At the Stillinger-Weber (force field) level, CdHgTe2 in #122 shows a volume of 33.8 Å³ per atom.

At the HISS level, In2Sb2Te3Se3 in Pm shows a mean electron effective mass of 0.18 electron masses.

At the MACE-MPA-0 (machine-learned potential) level, La2Ni4ZnGe3 in P-4m2 (on the lattice of La2Rh4ZnGe3) shows a lowest optical phonon at the zone centre (negative if imaginary) of 59.05 cm⁻¹.

According to r2SCAN+D3(BJ), BiSbTe3 in #10 (at 1 GPa) (remark: without LO-TO splitting) has a highest zone-center phonon frequency of 164 cm⁻¹. In the lab, BiSbTe3 (alloy, R-3m) at ambient pressure shows a highest zone-centre phonon of 155.5 cm⁻¹ (Raman).

At the GW (G₀W₀@HSE06) level, ZnAl2GeO6 in R3 shows a theoretical smallest direct gap of 6.805 eV.

According to N12, CsRb2I3 in #164 has a mean electron effective mass of 0.35 electron masses.

At the DFT (PBEsol) level, indium antimonate in #14 shows a highest zone-centre vibration of the computed cell of 736.2 cm⁻¹.

At the r2SCAN meta-GGA level, Ca3PbS4 in #123 shows a mean electron effective mass of 0.21 electron masses.

At the r2SCAN meta-GGA level, ZrCo2P2 in #164 (at 1.5 GPa) shows a volume of 13.8 Å³ per atom.

At the r2SCAN+rVV10 level, K2CoF2Br2 in #12 (+2% biaxial strain in the (001) plane, other dimensions held) (remark: doubtful: the cell isn't fully relaxed) shows a largest spin moment on one atom of 2.560 μB, an energy relative to the unstrained cell of 3.994 meV/atom and a mean in-plane stress, positive in tension of 1.198 GPa.

According to LAK, Pt2Sn in #139 has a volume of 20.2 Å³ per atom.

According to DFT (PBEsol), Rb2Na3LiH6 in #5 has a transverse speed of sound in a polycrystal of 2.492 km/s and an elastic Debye temperature of 320.6 K.

At the DFT (PBEsol) level, CuIn3Sb2Te2 in #115 (-3% uniaxial strain along [100], other dimensions held) (remark: without LO-TO splitting) shows a highest zone-center phonon frequency of 189 cm⁻¹.

According to r2SCAN meta-GGA, LuMn2O6 in #162 has an elastic constant C13 of 124.7 GPa, an elastic constant C33 of 221.0 GPa, an elastic constant C44 of 93.73 GPa, a largest spin moment on one atom of 2.313 μB, a Poisson's ratio (Hill average) of 0.308 and a longitudinal speed of sound in a polycrystal of 6.638 km/s.

At the DFT-LDA level, YFCl2 in #194 shows a lowest optical phonon at the zone centre (negative if imaginary) of 28.76 cm⁻¹.

At the WC level, GaNbO4 in I-4 (+2% uniaxial strain along [110], other dimensions held) (remark: doubtful: the cell's symmetry or starting geometry may have kept it from a lower structure) shows a theoretical band gap of 5.08 eV.